Calculated properties

At the r2SCAN level, orthorhombic FeCoNi4 in Pmmm shows a net magnetic moment μ of 1.23 Bohr magnetons per atom.

According to SevenNet-l3i5 (machine-learned potential), hexagonal NaMg5 in P6/mmm (with the lattice vectors of SrMg5) has a bulk modulus B_0 of 23 GPa.

At the PBEsol level, trigonal MgMn3SSe3 in P3m1 (with the lattice vectors of MgZn3SSe3) shows an average nearest-neighbor distance of 2.420 Å and a mean distance d_avg of the 4 nearest atoms from the Mn site of 2.431 Å.

According to PBEsol, orthorhombic LaSmRh4Si4 in Cmmm ((010)-plane biaxial strain: -0.5%) has an average DOS within approximately ±0.2 eV of the Fermi level of 1.255 states/eV per atom, a degree of spin polarisation around E_F of 65.54 % and a ⟨σ_∥⟩ (tension positive) of -1.435 GPa.

At the PBEsol level, MgZn2SeTe2 in P3m1 shows a calculated smallest direct gap of 0.503 eV.

At the MACE-MPA-0+D3(BJ) (machine-learned potential) level, γ-glycine (C2H5NO2) in P31 shows a cell volume per atom of 8.2 Å³ per atom. Measurements on it find a volume of 7.84 Å³/atom (295 K, diffraction).

According to WC, cubic NbCoSi in F-43m (with the lattice vectors of MoCoSi) has a maximum atom-resolved spin moment of 0.000 μB.

At the PBEsol level, inverse Heusler Fe2CoSi ((001)-plane biaxial strain: +3%) shows a ρ of 7.601 g cm⁻³, an average nearest-neighbor distance of 2.418 Å, a smallest first-neighbour distance of cobalt of 2.418 Å, a maximum first-shell bond length around cobalt of 2.418 Å and a strain perpendicular to the (001) plane of -3.339 %.

According to PET-OMat-S (machine-learned potential), tetragonal Rh3Cu5 in I-4m2 has a C44 of 90.09 GPa, a Hill-averaged Poisson ratio of 0.350, a polycrystalline P-wave velocity of 4.904 km/s, a v_t (polycrystal) of 2.357 km/s and a θ_D^el of 337.4 K.

At the RS-DDH level, AgCdF3 in Pm-3m shows a calculated smallest direct gap of 6.004 eV.

At the GFN1-xTB (tight binding) level, rhombohedral NiCu6 in R-3 shows a Voigt–Reuss–Hill shear modulus of 19.73 GPa, a Hill-averaged Young's modulus of 54.40 GPa, a C11 of 105.3 GPa, a C12 of 61.57 GPa, a C13 of 57.52 GPa and a C33 of 110.4 GPa.

At the HSE06 level, trigonal Sr2MgTe3 in P-3m1 shows a ρ of 4.827 g cm⁻³, an average nearest-neighbor distance of 3.177 Å, a lattice constant a of 4.546 Å, a lattice parameter c of 11.19 Å and a mean distance d_avg of the 6 nearest atoms from the Te site of 3.225 Å.

According to r²SCAN+rVV10, H2Ca2O3 in P-3m1 (-0.8% uniaxial strain along [11-20]) (remark: doubtful) has a harmonic average of the effective mass of holes over crystal directions of 1.563 m₀.

According to r2SCAN, orthorhombic TiVGe2 in Pmm2 ((100)-plane biaxial strain: -3%) has a maximum first-shell bond length around vanadium of 3.100 Å and a strain perpendicular to the (100) plane of 6.097 %.

According to r²SCAN+D3(BJ), Al6Te7Se in Pm (at 1 GPa) has a maximum first-shell bond length around aluminum of 3.244 Å and a change in cell volume of -3.508 %.

According to PBEsol, Co4N in Pm-3m (+2% uniaxial strain along [001], other dimensions held) has a net magnetic moment μ of 1.24 Bohr magnetons per atom.